NbTaCa₂O₄F₂ [#6] was studied in r²SCAN, where its V/N equals 12.8 Å³/atom. Within r2SCAN0, Lu4Be3O9 [Pnn2] is found to have a V/N of 12.1 Å³/atom. Ga₂MnGeN₄ [#121] was studied in r2SCAN+rVV10, where its V/N equals 11.6 Å³/atom. V₄BaO₉ [#13] was studied in r2SCAN+U, where its V/N equals 12.0 Å³/atom. In the lab, V4BaO9 (P2/c) shows a volume of 11.66 Å³/atom (100 K, diffraction). Na₂Si₂S₅ [#60] was studied in HSE, where its V/N equals 26.8 Å³/atom. In the lab, Na2Si2S5 (Cmcm) shows a volume of 23.18 Å³/atom (diffraction). Ta₃Ti₄N₈ [#2] was studied in r²SCAN, where its V/N equals 10.4 Å³/atom. Within r²SCAN, Hf3TiNi4Ge4 [Pm] is found to have a V/N of 14.8 Å³/atom. Within r2SCAN+rVV10, Ge5P12Se5 [Pm] is found to have a V/N of 22.1 Å³/atom. Within r2SCAN+rVV10, CsSbP₂S₆ [#143] is found to have a V/N of 30.8 Å³/atom. Ag₂LiSb [#139] was studied in GGA-PBEsol, where its V/N equals 18.1 Å³/atom. NiFeMnSi [#216] was studied in r²SCAN, where its V/N equals 11.1 Å³/atom. Ni₁₃Co₂ [#2] was studied in r²SCAN, where its V/N equals 10.5 Å³/atom.